formula	symmetry	case	experimental value	functional	remark	result
CuNbO3	C2, No. 5	-	CuNbO3 (C2/m): band gap 1.89 eV (powder, diffuse reflectance)	an optimally tuned hybrid with spin-orbit coupling	-	calculated band gap 2.8 eV
SrYScTe4	P2/m, No. 10	(111)-oriented surface	-	the study of adsorption in HSE06 (starting from r2SCAN's structures)	-	adsorption energy of CO by HSE06 -0.61 eV
Sc3NiSn2	Pnma, No. 62	-	-	DFT (r2SCAN)	-	shear modulus 45 GPa; Young's modulus 114 GPa
Cu2ZnSnSeS3	Cm	-	-	DFT (r2SCAN)	-	magnetic moment 0.0 μB per atom
Ag3In2	P-3m1, No. 164	(11-22)-oriented surface	-	DFT (r2SCAN)	perhaps lowered by a distortion	surface energy 0.4 J/m²
tau-boride Ni21Sn2B6	-	-	-	DFT (r2SCAN)	-	calculated band gap 0.0 eV
Hf5AgSn3	P63/mcm, No. 193	-	-	DFT (r2SCAN)	-	formation energy -0.4 eV per atom
RbCuO2	Cmcm	-	-	the study of doping limits (r2SCAN, against HSE06's band edges)	-	n-type doping limit below the conduction-band bottom -0.82 eV; p-type doping limit above the valence-band top 1.14 eV
Mg3CdTe4	P-43m, No. 215	-	Mg3CdTe4 (alloy, F-43m): band gap 2.8 eV (film)	r2SCAN+rVV10	-	calculated band gap 2.4 eV
Co3In2O8	C2/m, No. 12	(101)-oriented surface	-	DFT (r2SCAN)	-	surface energy 1.4 J/m²
GdIn3	Pm-3m, No. 221	-	-	DFT (r2SCAN)	-	shear modulus 31 GPa; Young's modulus 80 GPa
C3AsN3F8	C2/c, No. 15	-	-	DD-r2SCANH with spin-orbit coupling	-	calculated band gap 9.4 eV
Ti4Cd2O	C2/m, No. 12	(100)-oriented surface	-	DFT (r2SCAN)	-	surface energy 1.5 J/m²
MgCl2·H2O	Pnma, No. 62	-	formation enthalpy -231.03 kcal/mol for MgCl2(H2O)1 (298 K)	r2SCAN+rVV10	-	formation energy -1.7 eV per atom
YCu5Sn	Pnma, No. 62	-	-	DFT (PBEsol)	-	volume 15 Å³ per atom
Ag2ZnGeTe2Se2	C2	-	-	r2SCAN+rVV10	-	volume 27 Å³ per atom
TiV2C	Cmcm, No. 63	-	-	DFT (r2SCAN)	-	formation energy -0.4 eV per atom
LiLa4AuO8	Cmmm, No. 65	-	-	hybrid DFT (HSE06)	-	calculated least direct gap 3.37 eV
SrBiMnFeO6	R3, No. 146	-	-	hybrid DFT (HSE06)	-	calculated least direct gap 2.80 eV; density 7.22 g/cm³; energy above competing phases 28 meV/atom
wurtzite CdTe	-	-	CdTe (zincblende, F-43m): hole mass 0.66 m_e (77 K)	r2SCAN+rVV10	-	electrons' distance to the next band at their edge 0.79 eV; holes' least distance to the next band, among the states near their edge 0.00 eV; hole mass in the lightest direction 0.76 mₑ; hole mass in the heaviest direction 1.12 mₑ; distance from the holes' edge to the other spin's 0.00 eV; holes' distance to the next band at their edge 0.00 eV
La4Pd3Bi8	P-4m2, No. 115	-	-	r2SCAN+rVV10	-	shear modulus 24 GPa; Young's modulus 64 GPa
RbTlSiS3	C2/m, No. 12	-	-	hybrid DFT (HSE06)	-	volume 30 Å³ per atom
wurtzite MgTe	-	-	-	r2SCAN+rVV10	-	magnetic moment 0.0 μB per atom
NaCl-type VH	-	(111)-oriented surface	-	DFT (r2SCAN)	-	work function 4.6 eV
V2CrRe	Fm-3m, No. 225	(100)-oriented surface	-	DFT (r2SCAN)	-	surface energy 3.2 J/m²
double perovskite Sr2YTaO6	-	-	optical gap 4.7 eV (at room temperature, from the onset of optical absorption)	DFT (r2SCAN)	-	calculated band gap 4.4 eV
LaNi2Si	R-3m, No. 166	(10-14)-oriented surface	-	RPBE	-	adsorption energy of CO by RPBE -1.56 eV
CaPd4Sb2	P42/mnm	-	-	DFT (r2SCAN)	-	shear modulus 31 GPa; Young's modulus 86 GPa
luzonite Ga3AlAs4	P-43m, No. 215	substitutional Ru on the Al site	-	the study of a defect in HSE06 (with r2SCAN's lattice and size correction)	-	defect's donor level by HSE06, below the conduction-band bottom 0.96 eV; defect's acceptor level by HSE06, above the valence-band top 1.23 eV; defect's deepest level by HSE06, from the nearer band edge 0.70 eV
La7Ta3W4O30	P-1, No. 2	-	-	hybrid DFT (HSE06)	-	calculated least direct gap 5.03 eV; calculated band gap with spin-orbit coupling 4.93 eV; density 7.82 g/cm³; energy above competing phases 1 meV/atom
Mn5Si3	P63/mcm, No. 193	-	ordered moment 2.3 μB (for Mn, the largest of the sites' moments)	DFT (PBEsol)	the magnetic order is undecided	largest atomic moment 1.80 μB; magnetisation 0.00 T; size of the spin polarisation at Fermi level 0.00 %; lead of parallel spins over the best other order -12 meV per magnetic atom
Sr2CuSi	R3m	-	-	DFT (r2SCAN)	-	volume 32 Å³ per atom